Simulation summary

Formula, Space group, Functional, Remark, Result, lab value
gallium sesquioxide, P63/mmc, r2SCAN meta-GGA, without LO-TO splitting, highest phonon wavenumber at q = 0 (without LO–TO splitting) 717 cm^-1, "Ga2O3 (monoclinic beta, C2/m): highest zone-centre phonon = 766.7 cm⁻¹ (single crystal, 300 K, Raman scattering)"
Cs4Sr4P2BiAs, I4mm, PET-OMat-S (machine-learned potential), -, ΔEf -0.73 eV atom⁻¹, -